Computed values

| Compound | Space group | Case | expt. | Theory | Remark | Volume [Å³/atom] |
|---|---|---|---|---|---|---|
| GeSb2SeTe3 | Imm2 | - | - | PET-OMAD-S (machine-learned potential) | - | 30.0 |
| NdLaCrGa6 | F-43m | - | - | DFT (PBE) | - | 20.2 |
| W3Nb2 | #69 | - | - | r2SCAN meta-GGA | - | 16.6 |
| ordered GeS0.5Se0.5 | #123 | - | - | DFT (PBEsol) | - | 20.3 |
| InAlHgO2Se2 | #5 | - | - | DFT (PBE) | - | 23.8 |
| SnRuBa2O6 | #123 | - | - | DFT (PBE) | not the ground state | 14.0 |
| rock-salt AgBr | Fm-3m | - | volume 24.04 Å³/atom (diffraction) | PET-MAD-S 1.6+D3(BJ) (machine-learned potential) | - | 23.7 |
| ordered Hf0.25Ti0.75Si | #6 | 30% unlike-species pairs, Pm ordering | - | PET-OMat-S (machine-learned potential) | - | 15.5 |